DFT results

Task: estimate the vdW-DF3-opt2 result for Ag2CuSiS2Se2 in No. 5.
Answer: average DOS within approximately ±0.2 eV of the Fermi level 0.668 states/eV per atom

Q: What does HSE06+D3(BJ) give for C3H9In in No. 86 (P = 3 GPa)?
A: The calculated band gap E_g is 5.22 eV.

Q: What does PET-OMat-S (machine-learned potential) give for CrRu2ZnCd in Pmmn?
A: The G_Hill is 35.56 GPa, the modulus of elasticity (Hill average) is 96.04 GPa, the Poisson's ratio from the Hill-averaged bulk and shear moduli is 0.350, the speed of sound (longitudinal, polycrystalline) is 4.049 km s⁻¹, the polycrystalline shear wave velocity is 1.943 km s⁻¹ and the Debye temperature from elastic constants is 262.4 K.

Q: What does r2SCAN give for VCo in No. 221 (+3% axial strain along [111] at fixed cross-section)?
A: The tension-positive uniaxial stress is 9.980 GPa.

Q: What does PBE0+SOC give for C8H7AsO2 in No. 4?
A: The calculated lowest direct bandgap is 4.358 eV.

Q: What does HSE06 give for Mg2Si2SbPAs2 in No. 1?
A: The enthalpy of formation is -0.33 eV atom⁻¹.

Task: estimate the PBEsol result for NaLiSnTeO6 in No. 146.
Answer: photon energy at which the absorption coefficient reaches 10 μm⁻¹ 3.729 eV, 589 nm reflectivity 11.21 %, real refractive index (589 nm) 2.006, imaginary refractive index (589 nm) 0.000, real refractive index (193 nm) 2.187 and imaginary refractive index (193 nm) 0.522

Q: What does HISS give for C8H8N2O2 in No. 15 (P = 4.5 GPa)?
A: The calculated lowest direct bandgap is 3.681 eV.

Q: What does PBEsol give for Nb3V5Ag in No. 44?
A: The atomic volume is 15.0 Å3/atom.

Task: estimate the PET-OMat-S (machine-learned potential) result for Ta4RuCo4Ni in No. 123.
Answer: atomic volume 14.0 Å3/atom

Task: estimate the HSE06 result for Zr2Pt2GaBi in I-42d.
Answer: atomic volume 21.1 Å3/atom

Q: What does LDA give for In3GaP4 in No. 38 ((001) biaxial strain, ε = +2.25%)?
A: The calculated band gap E_g is 0.23 eV.
Measurements on In0.75Ga0.25P (P63mc) find a band gap of 1.6 eV (nanostructure, 10 K, photoluminescence assigned to band-to-band emission).